Calculated properties

Formula, Space group, Case, Method, Remark, Result, lab value
alpha-NaFeO2-type KBiS2, -, "(11-20) slab, film 6.2 angstroms in thickness", DFT-PBE, -, ionization potential (IP) 4.26 eV, -
TiTaN2, #164, "(10-10) slab, film 7.6 angstroms in thickness", r2SCAN+SOC, -, work function 4.13 eV, -
PtP2SnSe6, C2, -, rev-vdW-DF2, -, direction-averaged hole mass mh (harmonic mean) 1.967 mₑ, -
1T-SnSe2, #164, -, PBE+D3(BJ), -, unit-cell parameter a 3.835 angstrom; c 5.999 angstrom; D_calc 6.012 g/cc; average distance from each atom to its closest neighbor 2.727 angstrom; average spacing between adjacent layers 5.999 angstrom, "a = 3.807, c = 6.128 Å (diffraction), density 6.01 g/cm³ (trigonal)"
Ta2B, #60, "(001) slab, film 11.3 angstroms in thickness", DFT-PBEsol, -, D(E) averaged from about 0.2 eV below to about 0.2 eV above EF 0.587 states/eV per atom, -
ordered Hf0.25Zr0.75, #194, -, DFT-PBEsol, -, unit-cell parameter a 6.355 angstrom; c 5.090 angstrom; D_calc 8.437 g/cc; average distance from each atom to its closest neighbor 3.134 angstrom; shortest interatomic distance 3.134 angstrom, -
Sn3H, -, "sheet, with F for the outermost H", DFT-PBEsol, -, work function 6.84 eV, -
MgZrInC, P-6m2, "B substituting for C, 1 in 8", DFT (LDA), doubtful: the cell isn't fully relaxed, D(E) averaged from about 0.4 eV below to about 0.4 eV above EF 0.322 states/eV per atom, -
ordered Hf0.5Zr0.5, #187, "Ta-on-Zr substitution (TaZr), +2% (0001) epitaxial strain, dopant fraction 1/18", DFT-PBEsol, -, D(E) averaged from about 0.4 eV below to about 0.4 eV above EF 0.999 states/eV per atom, -
YHg, #221, "(110) slab, film 15.6 angstroms in thickness", WC, doubtful: it includes the strain energy of another functional's geometry, surface energy 1.29 J/m2, -
ordered Sc0.5In0.5N, #123, "(110) slab, film 11.4 angstroms in thickness", DFT-PBEsol, -, average distance from each atom to its closest neighbor 2.232 angstrom; slab thickness d between the centres of the outermost atoms 9.213 angstrom; shortest interatomic distance 2.157 angstrom, -
CsScF4, #119, -, DFT-PBEsol, -, cell volume per atom 20.3 A^3/atom, -
B20 NiSi, P213, -, DFT (r2SCAN), -, unit-cell parameter a 4.465 angstrom; D_calc 6.476 g/cc; average distance from each atom to its closest neighbor 2.334 angstrom; shortest interatomic distance 2.334 angstrom, "NiSi (orthorhombic, Pnma): density 5.92 g/cm³ (theoretical density)"
ordered Zr0.5Ti0.5O2, #13, "(001) slab, film 10.3 angstroms in thickness", vdW-DF-C09, -, ionization potential (IP) 6.00 eV, -
ordered Ge0.375Si0.625, #6, -, MACE-MPA-0 (machine-learned potential), -, cell volume per atom 21.4 A^3/atom, -
GeSi3C3Sn, #156, "Al-on-Si substitution (AlSi) (next to 1 C), sublattice concentration 1/12", PBE+D3, -, D(E) averaged from about 0.4 eV below to about 0.4 eV above EF 0.129 states/eV per atom, -
InSb, -, "(100)-oriented slab, slab thickness of about 12 Å", rVV10, -, unit-cell parameter a 3.170 angstrom; length of lattice vector b 5.805 angstrom; average distance from each atom to its closest neighbor 3.057 angstrom; out-of-plane distance between the outermost atoms 10.23 angstrom, -
TaNbC, #156, "(11-20) slab, film 6.2 angstroms in thickness", DFT-PBEsol, -, average distance from each atom to its closest neighbor 2.101 angstrom; slab thickness d between the centres of the outermost atoms 4.533 angstrom; shortest interatomic distance 2.068 angstrom, -
CoNiSi4, #123, -, DFT-PBEsol, -, cell volume per atom 12.6 A^3/atom, -
In3Al2As4Sb, #8, -, DFT-PBEsol, -, CBM effective mass 0.03 mₑ, -
Ge2Si, Imma, "neutral Si-on-Ge antisite (next to 2 Ge and 2 Si), 30-atom cell, Ge-rich", PET-OMat-S (machine-learned potential), -, formation energy -0.04 eV, -
InAlGa2O6, P1, "neutral H interstitial, 30-atom cell", DFT (LDA), -, computed largest Eg near the Fermi energy 1.832 eV; computed highest occupied to lowest unoccupied eigenvalue gap 0.000 eV, -
Ta2O5, #65, -, HSE06@PBE, -, computed band-gap energy 3.98 eV, Ta2O5 (phase not stated): band gap 4.2 eV (300 K)
IrCoCdSi, #99, -, PET-OMat-S (machine-learned potential), -, elastic tensor component C44 66.95 GPa; Poisson's ratio (Voigt–Reuss–Hill average) 0.307; polycrystalline longitudinal sound velocity 4.759 km/s; transverse wave speed cT in a polycrystalline solid 2.514 km/s; θD^el 346.8 K, -